EAM (force field) run on FeCoNi3Pt3 in C2/m (remark: doubtful: the cell and its end members may not have kept one structure) finished: ΔE_mix vs. Fm-3m FeCoPt6 and Fm-3m FeCoNi6 = -76.30 meV per atom
DFT-PBEsol run on TaIr in Pmma, W substitutional on Ta (WTa) (site 1 of 2), site fraction 1/12 finished: substitution energy E_sub = 0.6 eV
HSE12s run on V2MoMn in Fm-3m finished: density of states within about 0.4 eV of the Fermi energy = 0.600 states/eV per atom
hybrid DFT (HSE06) run on AgMnBr3 in C2/m, (110) facet, 11.5 Å thick film (remark: doubtful: the result may have an error that comes from the set-up or the analysis) finished: maximum spin magnetic moment on a single atom = 4.670 Bohr magnetons
r2SCAN+D3(BJ)-ATM run on AgZn2AlO4 in I-42m, N substitutional on O (NO), site fraction 1/20 finished: substitution energy E_sub = 4.3 eV
rev-vdW-DF2 run on AlInGa6Te6Se2 in Cm (remark: doubtful: the gap is so narrow that the bands may be inverted) finished: orientationally averaged effective hole mass (harmonic average) = 0.150 m_e
DFT (r2SCAN) run on AgCu2PS4 in Pmn21, Br substitutional on S (BrS) (site 1 of 3), site fraction 1/16 finished: theoretical maximum gap around the Fermi energy = 0.807 eV, theoretical E_gap (HOMO-LUMO) = 0.262 eV
DFT (r2SCAN) run on SrY2Ag2Al7 in R-3m, Ga substitutional on Al (GaAl) (7-fold site), site fraction 1/28 finished: density of states within about 0.4 eV of the Fermi energy = 0.366 states/eV per atom
r2SCAN+D3(BJ) run on IrAsTe in Pca21, (010) facet, 18.5 Å thick film finished: conduction band minimum below the vacuum level = 4.4 eV
optB88-vdW run on Pd5BiSe2, Sb substitutional on Bi (SbBi) in a sheet, site fraction 1/4 finished: density of states within about 0.4 eV of the Fermi energy = 0.578 states/eV per atom
DFT (r2SCAN) run on Mg2PdBi in P4/mmm, (110) facet, 9.3 Å thick film finished: γ_surf = 0.7 J/m²
DFT-PBEsol run on Fe2Pd5 in P-1, Mn substituting for Fe, 1 in 8 finished: substitution energy E_sub = -0.2 eV
SCAN+rVV10 run on monoclinic fergusonite LuNbO4, P substitutional on O (PO) (3-fold site), site fraction 1/16 (remark: doubtful) finished: theoretical maximum gap around the Fermi energy = 0.954 eV
PBEsol+DMFT run on 3R beta-CuCNS, Co substitutional on Cu (CoCu), 25% Co doping finished: largest persistent d-electron local moment in the paramagnet = 1.849 Bohr magnetons, maximum equal-time d-shell moment = 1.957 Bohr magnetons
OFR2 run on ScSb in P63/mmc (remark: doubtful) finished: density of states within about 0.4 eV of the Fermi energy = 0.196 states/eV per atom
BEEF-vdW run on Sc4AsSbBi2 in P2/m, Te substitutional on Sb (TeSb), site fraction 1/4 (remark: doubtful: it includes the strain energy of another functional's geometry) finished: substitution energy E_sub = -0.6 eV
r2SCAN+D3(BJ) run on AgBSe2, Al substitutional on B (AlB) in a sheet, site fraction 1/8 (remark: doubtful: it includes the strain energy of another functional's geometry) finished: substitution energy E_sub = -1.7 eV
DFT-PBEsol run on InGaAl2B2Sb6 in P1 finished: formation energy from the elements = 0.2 eV/atom
r2SCAN+rVV10 run on MnPdO4 in C2/m, neutral vacancy on the O sublattice (VO) (next to 1 Mn and 2 Pd), supercell of 36 atoms (remark: not the ground state) finished: total spin magnetic moment of the cell = 18 Bohr magnetons, maximum spin magnetic moment on a single atom = 2.737 Bohr magnetons
hybrid DFT (HSE06) run on Ba2MgAu in P4/mmm, (110) facet, 5.7 Å thick film (remark: doubtful: it includes the strain energy of another functional's geometry) finished: γ_surf = 0.3 J/m²
rMGGAC run on CdS in R3m, Bi substitutional on S (BiS) (site 3 of 3), site fraction 1/12 finished: maximum spin magnetic moment on a single atom = 0.377 Bohr magnetons
DFT (r2SCAN) run on Pt8Sb in I4/mmm finished: density of states within about 0.2 eV of the Fermi energy = 0.990 states/eV per atom
DFT-PBEsol run on Ru2CoAl3 in P-3m1, (10-10) facet, 10.8 Å thick film finished: electron work function = 4.6 eV
r2SCAN+SOC run on LuPd2Si2 in I4/mmm, Au substitutional on Pd (AuPd), site fraction 1/10 finished: density of states within about 0.4 eV of the Fermi energy = 0.427 states/eV per atom
DFT (r2SCAN) run on Y3Ru2Al9 in Immm finished: lattice constant a = 4.306 Å, lattice parameter b = 9.550 Å, c = 12.42 Å
MS-B86bl run on HfTi3Ga2 in Pmc21, (110) surface, 9.5 Å film finished: density of states within about 0.2 eV of the Fermi energy = 1.132 states/eV per atom
DFT (r2SCAN) run on HfVSi2O7 in C2, F substitutional on O (F_O) (site 1 of 4), site fraction 1/21 finished: substitution energy E_sub = 3.2 eV
hybrid DFT (HSE06) run on Sr6Sb3O2 in I4/mmm, (101) facet, 14.6 Å thick film finished: theoretical band gap = 0.0 eV
HISS run on Pb4CdS5 in Immm, (100) facet, 6.1 Å thick film (remark: doubtful: it includes the strain energy of another functional's geometry) finished: γ_surf = 0.7 J/m²
HSEsol run on SnS2 in R-3m, Y substitutional on Sn (YSn) (site 1 of 2), site fraction 1/12 finished: theoretical maximum gap around the Fermi energy = 1.860 eV, theoretical E_gap (HOMO-LUMO) = 0.000 eV; vs experimental value: undoped SnS2 (P-3m1): optical gap = 2.29 eV (300 K, piezoreflectance)
DFT (r2SCAN) run on Nb2IrPd, (110)-oriented film, ca. 8 Å thick, outermost niobium exchanged for vanadium finished: electron work function = 4.4 eV
PET-MAD-S 1.6 (machine-learned potential) run on FrAlPo2 in C2/c, (001) facet, 12.3 Å thick film finished: γ_surf = 0.3 J/m²